Calculated properties

According to r2SCAN, Nb4AuC2S (P-6m2) has a volume of 14 Å³/atom.

According to PBEsol, MoIr2Ga (P4/mmm) has a density of 16.16 g/cm³, a mean distance to the nearest neighbour of 2.652 Å, a lattice constant a of 2.814 Å, a lattice constant c of 7.141 Å and a mean distance from the Mo site to its 12 nearest neighbours of 2.750 Å.

At the HSE06+D3 level, MoCl6 (P-31m) (at 2 GPa) shows a theoretical smallest direct gap of 1.753 eV.

Experiment gives unstrained Ge1 Hg2 Te4 (I-4) a band gap of 0.4 eV (polycrystal, Goldsmid-Sharp estimate from the measured Seebeck maximum). According to r²SCAN+SOC, tetragonal Ge1 Hg2 Te4 (I-4) ([001]–[100] shear strain: +3.38%) has a theoretical smallest direct gap of 0.185 eV.

According to HSE06, Ca2MnO3 (P-3m1) has a shear modulus (Hill average) of 66.66 GPa, a Young's modulus (Hill average) of 170.4 GPa, an elastic constant C11 of 224.1 GPa, an elastic constant C12 of 91.90 GPa, an elastic constant C13 of 71.88 GPa and an elastic constant C33 of 232.3 GPa.

According to PBEsol, TiSnS4 (I-4) has a hole mass (harmonic mean over directions) of 0.782 m_e, a shear modulus (Hill average) of 9.61 GPa, a Young's modulus (Hill average) of 23.61 GPa, an elastic constant C11 of 22.02 GPa and an elastic constant C12 of 3.53 GPa.

At the DD-r²SCANH level, tetragonal Cs1 Na1 O4 Os1 (I-4) (lattice fixed to that of RbNaOsO4) shows a theoretical smallest direct gap of 4.845 eV.

According to HSE06, SrZn2P4 (I4/mmm) has a density of states within about 0.2 eV of the Fermi level of 0.239 states/eV per atom.

According to r2SCAN, InGa2AlSb4 (C2/m) has a mean distance from the Sb site to its 6 nearest neighbours of 2.928 Å.

At the PET-OMAD-S (machine-learned potential) level, chalcopyrite magnesium silicon arsenide shows a shear modulus (Hill average) of 24.05 GPa, a Young's modulus (Hill average) of 63.62 GPa, an elastic constant C11 of 89.82 GPa, an elastic constant C12 of 44.78 GPa, an elastic constant C13 of 52.31 GPa and an elastic constant C33 of 65.41 GPa.

According to AM05+SOC, hexagonal Ag1 La1 Pt4 (P-6m2) (remark: doubtful: it includes the strain energy of another functional's geometry) has an energy of formation of -0.6 eV/atom.

At the HSE06 level, rock-salt yttrium(III) nitride (remark: without LO-TO splitting) shows a top optical phonon of 205 cm-1.

At the PBEsol level, InAl6Sb7 (R3m) (remark: without LO-TO splitting) shows a top optical phonon of 325 cm-1.

At the MACE-MPA-0 (machine-learned potential) level, monoclinic Ge2 O7 Sc1 Y1 (C2) shows a bulk modulus of 128 GPa.

As measured, AlAs (F-43m) has a volume of 22.67 Å³/atom (diffraction). According to PET-MAD-S 1.6 (machine-learned potential), zinc-blende AlAs (F-43m) has a volume of 23 Å³/atom.

According to PET-MAD-S 1.6+D3(BJ) (machine-learned potential), tetragonal Be1 N4 Sn2 Zn1 (I-4) has an elastic constant C44 of 122.7 GPa, a Poisson's ratio (Hill average) of 0.277, a longitudinal speed of sound in a polycrystal of 6.550 km/s, a transverse speed of sound in a polycrystal of 3.635 km/s and an elastic Debye temperature of 525.6 K.

According to r2SCAN, trigonal Al4 As3 Ga2 N3 (P3m1) has a lattice constant a of 3.561 Å, a lattice constant c of 17.70 Å, a density of 4.390 g/cm³ and a mean distance to the nearest neighbour of 2.078 Å.

At the r²SCAN-L level, monoclinic Al3 Nb1 V2 (C2/m) shows a density of states within about 0.2 eV of the Fermi level of 0.626 states/eV per atom.

At the HSE03 level, Rh2In3 (P-3m1) (at 16 GPa) shows a volume of 17 Å³/atom.

At the r²SCAN+SOC level, tetragonal C2 Mn2 Sr1 (I4/mmm) shows a net moment of 0.8 μB/atom.

According to r2SCAN, monoclinic Ir2 Sn2 Zn1 (C2/m) has a lattice constant a of 7.553 Å, a lattice constant b of 4.364 Å, a lattice constant c of 5.486 Å, a density of 12.62 g/cm³, a mean distance to the nearest neighbour of 2.682 Å and a mean distance from Zn to its 6 nearest neighbours of 2.680 Å.

According to r2SCAN, BaYF5 (P4/mmm) has a volume of 14 Å³/atom.

As measured, O5 Ta1 V1 (Pnma) has a volume of 16.19 Å³/atom (diffraction). According to PET-OMat-S+D3(BJ) (machine-learned potential), triclinic O5 Ta1 V1 (P-1) has a volume of 11 Å³/atom.

In experiments on unstrained AlSb (zincblende, F-43m), the smallest direct gap is 2.22 eV (298 K, electroreflectance). At the DD-r²SCANH level, wurtzite AlSb (P63mc) (-0.75% biaxial strain in the (0001) plane) shows a theoretical smallest direct gap of 1.859 eV.